## Ti4Ir7Co (C2/m, no. 12), under 10 GPa
DFT-PBEsol results
volume per atom: 14.6 A^3/atom

## GeSi3O8 (P3, no. 143), -2.4% equibiaxial strain in (0001)
rigid-ion Morse (force field) results
volume per atom: 16.9 A^3/atom

## SnCSi6 (P-42m, no. 111), +2.25% uniaxial deformation along [001]
GFN1-xTB (tight binding) results
volume per atom: 19.8 A^3/atom

## SnSb (P4/mmm, no. 123)
LAK results
volume per atom: 31.2 A^3/atom
experiment: SnSb (Fm-3m): volume = 28.79 Å³/atom (diffraction)

## La2Cl3Br3 (Pm)
DFT-PBE results
volume per atom: 29.9 A^3/atom

## Sn2TiBiO6 (Fm-3m, no. 225)
DFT-PBEsol results
volume per atom: 13.8 A^3/atom

## PdNi3Ge2Si2 (Pm, no. 6), +1% equibiaxial strain in (001)
DFT-PBE results
volume per atom: 13.8 A^3/atom

## Co2NiNb2O8 (C2/c, no. 15)
PBE+U results
volume per atom: 11.4 A^3/atom

## SrGa2 (P6/mmm, no. 191), -3% uniaxial deformation along [1-100]
DFT-PBEsol results
volume per atom: 24.8 A^3/atom

## MoRu5 (Cm, no. 8)
DFT (LDA) results
volume per atom: 13.4 A^3/atom

## ilmenite-type MnNiO3 (R-3), +4.5% uniaxial strain along [1-100]
PET-OMat-S (machine-learned potential) results
remark: not the ground state
volume per atom: 10.1 A^3/atom

## CuZn7O8 (Amm2, no. 38)
DFT (r2SCAN) results
volume per atom: 11.7 A^3/atom

## PbSnO3 (P4mm)
DFT-PBEsol results
volume per atom: 13.7 A^3/atom
experiment: PbSnO3 (Fd-3m): volume = 15.39 Å³/atom (diffraction)

## Ag2V3S6Te (P-62m, no. 189), -2.4% uniaxial deformation along [1-100]
DFT (r2SCAN) results
volume per atom: 17.5 A^3/atom
experiment: unstrained Ag2V3S6Te (P-62m): volume = 17.74 Å³/atom (293 K, diffraction)

## β-GaSe (P63/mmc)
DFT (LDA) results
volume per atom: 23.5 A^3/atom
experiment: volume = 24.13 Å³/atom (diffraction)

## TiSn2Si3O12 (P2)
rigid-ion Morse (force field) results
volume per atom: 16.3 A^3/atom

## Al2AsSb (P3m1, no. 156), -1% equibiaxial strain in (0001)
PET-OMat-S (machine-learned potential) results
volume per atom: 26.4 A^3/atom

## Ge2BiSbSe5 (R3m, no. 160)
optB88-vdW results
volume per atom: 27.8 A^3/atom

## O3-type NaCrS2 (R-3m), -3% biaxial strain in the (0001) plane
DFT-PBEsol results
volume per atom: 16.7 A^3/atom
experiment: unstrained NaCrS2 (R-3m): volume = 17.77 Å³/atom (300 K, diffraction)

## ScZnAlO4 (R3m, no. 160), -2% equibiaxial strain in (0001)
rigid-ion Morse (force field) results
volume per atom: 10.4 A^3/atom

## Co8Si3Ge (Pm), +1% biaxial strain in the (001) plane
MACE-MPA-0 (machine-learned potential) results
volume per atom: 11.0 A^3/atom

## Bi2Te3 (R-3m), -1.5% biaxial strain in the (0001) plane
PBE+D3(BJ) results
volume per atom: 33.0 A^3/atom
experiment: unstrained Bi2Te3 (R-3m): volume = 33.87 Å³/atom (diffraction)

## Ag2GaAlTe4 (I-4)
DFT-PBE results
volume per atom: 31.4 A^3/atom

## Ti6CN5 (P2/m, no. 10), +1.5% uniaxial deformation along [010]
DFT (r2SCAN) results
volume per atom: 9.7 A^3/atom